Computed values

Ta4Pt (I4/m), Pd incorporated on the Pt sublattice, 1 of 5 replaced
functional: r²SCAN
density of states within about 0.4 eV of the Fermi energy: 0.729 states/eV per atom

Ga7NP2As4 (P1), neutral missing Ga atom (site 4 of 7), 28-atom supercell
functional: HSE06
calculated HOMO-LUMO energy gap ΔEHL: 0.000 eV

2H-NbTe2, neutral Te-on-Nb antisite defect, 24-atom supercell, Te-rich conditions
functional: r²SCAN+D3(BJ)
defect formation energy: 1.4 eV

ordered Cd0.6Zn0.4Te (Cm)
functional: GGA-PBEsol
calculated Eg^dir: 0.792 eV
measured: Cd0.6Zn0.4Te (alloy, F-43m): band gap = 1.84 eV (film, 4.5 K, exciton photoluminescence plus binding energy)

Pt3Cu2 (P-3m1), (10-10) slab, 4.7 Å thick layer
functional: r²SCAN
γ_surf: 2.1 J/m^2

Bi2InSb3Te9 (P3m1), Zr incorporated on the Bi sublattice (site 1 of 2), 1 of 6 replaced
functional: SevenNet-0+D3(BJ) (machine-learned potential)
ΔE_sub: -1.4 eV

In4GaP2As3 (C2)
functional: GGA-PBEsol
remark: doubtful: the gap is so narrow that the bands may be crossed or inverted
calculated energy gap: 0.1 eV

Au5Cu2 (C2/c), (001) surface, 7.3 Å film
functional: HSE06
remark: doubtful: the cells may differ in a second way, such as a distortion that only some of them made, so their differences needn't come from the stated change
density of states within about 0.2 eV of the Fermi energy: 0.250 states/eV per atom

B2 CoAl (Pm-3m)
functional: LDA
density of states within about 0.4 eV of the Fermi energy: 0.484 states/eV per atom

Y3Sc5N8 (Cm), neutral missing Sc atom (site 1 of 5), 32-atom supercell, referenced to the pure elements
functional: GGA-PBEsol
defect formation energy: 9.6 eV

FeSbTe (P2_1/c)
functional: HSE06
calculated Eg^dir: 1.070 eV

MgSn4Te5 (R-3m), (11-20) slab, 6.6 Å thick layer
functional: r²SCAN
ionization potential (IP): 4.6 eV

K2NaRhF6 (Fm-3m)
functional: r²SCAN+SOC
calculated Eg^dir: 2.587 eV

ZrTi2Al5 (I4/mmm), Ge incorporated on the Al sublattice (next to 8 Al and 4 Zr), 1 of 25 replaced
functional: GGA-PBEsol
ΔE_sub: 0.0 eV

Tl3AsSe3 (R3m), neutral As vacancy, 28-atom cell
functional: r²SCAN
remark: doubtful
net spin magnetization integrated over the cell: 0.341 μ_B
maximum site-projected spin moment: 0.048 μ_B

Ti3TaPt2Al6 (Imm2)
functional: r²SCAN+rVV10+SOC
density of states within about 0.4 eV of the Fermi energy: 0.577 states/eV per atom

SnSe2, two-dimensional structure
functional: HSE06
conduction band minimum below the vacuum level: 5.1 eV

wurtzite GaN (P63mc), Ti substituting for Ga, 1 in 24
functional: HSE06
calculated largest Eg near the Fermi energy: 2.425 eV
calculated HOMO-LUMO energy gap ΔEHL: 0.933 eV
maximum site-projected spin moment: 0.860 μ_B
measured: undoped GaN (P63mc): band gap = 3.45 eV (298 K, direct)

FeZrAs2 (P4/nmm), neutral Zr-on-Fe antisite defect, 32-atom supercell, referenced to the pure elements
functional: GGA-PBEsol
defect formation energy: 1.3 eV

Ti2GaC (R3m), N incorporated on the C sublattice, 1 of 7 replaced
functional: PET-OMAD-S (machine-learned potential)
ΔE_sub: -2.3 eV

V2Mn4GeSi (P4/mmm)
functional: PBEsol+DMFT
largest persistent d-electron local moment in the paramagnet: 0.386 μ_B
max. d-shell μ_inst: 1.905 μ_B

PdNi2B (Cmcm)
functional: GGA-PBEsol
ΔEf: -0.3 eV per atom

TbAl2Ge2 (P-3m1)
functional: HSE06
calculated energy gap: 0.0 eV

Y3IrNi2Al3 (P-62m)
functional: SevenNet-0 (machine-learned potential)
ΔEf: -0.7 eV per atom

CaPt2AlGe (P4/nmm), (100) slab, 6.1 Å thick layer
functional: HSE06
remark: doubtful
density of states within about 0.2 eV of the Fermi energy: 0.305 states/eV per atom

HfTaCN (P3m1), (11-20) slab, 4.6 Å thick layer
functional: EV93
density of states within about 0.2 eV of the Fermi energy: 0.717 states/eV per atom

AuAsTe4 (C2/m), (010) slab, 8.4 Å thick layer
functional: r²SCAN
density of states within about 0.2 eV of the Fermi energy: 0.440 states/eV per atom

Cs2CdNiF6 (Fm-3m), neutral F interstitial, 30-atom cell, from the pure elements
functional: HSE06
remark: not the ground state; doubtful: it includes the strain energy of another functional's geometry
defect formation energy: 1.9 eV

InGaO3 II, Al incorporated on the Ga sublattice, 12.5% Al doping
functional: r²SCAN
calculated largest Eg near the Fermi energy: 2.298 eV
calculated HOMO-LUMO energy gap ΔEHL: 2.298 eV
measured: undoped InGaO3 (β-Ga2O3 type, C2/m): band gap = 3.3 eV (approximate)

TiRuAgAl (I-4m2)
functional: GGA-PBEsol
density of states within about 0.2 eV of the Fermi energy: 0.719 states/eV per atom
average vF: 3.293 10⁵ m/s
elastic stiffness coefficient c11: 195.3 GPa
elastic stiffness coefficient c12: 205.0 GPa
elastic stiffness coefficient c13: 129.4 GPa
elastic stiffness coefficient c33: 240.8 GPa

NiAs-type CoS
functional: MS-PBEl
density of states within about 0.2 eV of the Fermi energy: 0.489 states/eV per atom
average vF: 4.148 10⁵ m/s

VMoC (P3m1), (11-20) slab, 4.4 Å thick layer
functional: r²SCAN+SOC
remark: doubtful: it includes the strain energy of another functional's geometry
γ_surf: 3.5 J/m^2